As measured, BeO (P63mc) has a volume of 6.90 Å³/atom (diffraction). We ran DFT (PBE) on wurtzite beryllium oxide and found that its volume per atom is 7.0 Å^3/atom. Measurements on unstrained CaCd2P2 (P-3m1) find a volume of 22.28 Å³/atom (diffraction). We ran DFT (PBEsol) on CaCd2P2 [P-3m1] (+2.4% biaxial strain in the (0001) plane) and found that its volume per atom is 22.4 Å^3/atom. In experiments on SnTe (Fm-3m) at ambient pressure, the volume is 31.55 Å³/atom (diffraction). We ran DFT (PBEsol) on β-tin telluride (pressurized to 1.5 GPa) and found that its volume per atom is 30.1 Å^3/atom. In the lab, BaF2 (Fm-3m) shows a volume of 19.86 Å³/atom (diffraction). We ran DFT (PBEsol) on cubic BaF2 [Fm-3m] and found that its volume per atom is 19.5 Å^3/atom. As measured, CdS (F-43m) has a volume of 24.81 Å³/atom (diffraction). When zinc blende cadmium sulfide [F$\bar{4}$3m] is calculated with Stillinger-Weber (force field), the volume per atom is 24.8 Å^3/atom. When Al$_2$CuRu [P4/mmm] is calculated with DFT (PBE), the volume per atom is 13.5 Å^3/atom. In experiments on unstrained InPt3 (Pm-3m), the volume is 15.86 Å³/atom (diffraction). When L12 InPt$_3$ [Pm$\bar{3}$m] (under biaxial strain of -0.5% in the (001) plane) is calculated with DFT-LDA, the volume per atom is 15.5 Å^3/atom. Experiment gives unstrained Sn (Fd-3m) a volume of 34.19 Å³/atom (diffraction). We ran r2SCAN meta-GGA on α-Sn [Fd-3m] (-1% uniaxial strain along [111]) and found that its volume per atom is 35.2 Å^3/atom.